Calculated properties

A neutral Si-on-Co antisite in Co3NiSi8 (Pm-3m) (24-atom cell) was studied in LDA, where its average DOS within approximately ±0.4 eV of the Fermi level equals 0.250 states/eV per atom.
Within PBEsol, a neutral phosphorus self-interstitial in InAlPAs (R3m, #160) (biaxial ε∥ = -1.5%, (0001) plane in the ordered lattice's basis, cell size 28 atoms) (remark: doubtful: the moment doesn't fit the electron count, so bands are partly filled on this k-mesh) is found to have a net magnetic moment of the simulation cell (spin only) of 0.700 μB and a maximum local spin moment of 0.098 μB.
Ti4CN (C2/m) was studied in PBE, where its min. internuclear distance equals 2.067 Å.
Within PBEsol, an ultrathin sheet of CdMnBrCl3 (remark: doubtful) is found to have an EA of 4.43 eV.
The (110) facet of TiVSi4 (F222, #22) (d_slab = 4.1 Å) was studied in PBE, where its surface energy γ equals 1.85 J m⁻².
Within rev-vdW-DF2, a sheet of BN (Fmm2) (3 layers) is found to have an ionisation energy of 5.88 eV.
Ti3VO8 (C2/m, #12) was studied in SevenNet-l3i5 (machine-learned potential), where its bulk modulus K equals 217 GPa.
As measured, unstrained HfSe2 (P-3m1) has a band gap of 1.1 eV. 1T-HfSe2 (P-3m1) (under +0.8% of biaxial strain in the (0001) plane) was studied in vdW-DF, where its theoretical widest band gap in the vicinity of the Fermi level equals 0.401 eV and its theoretical electronic gap between occupied and empty levels equals 0.401 eV.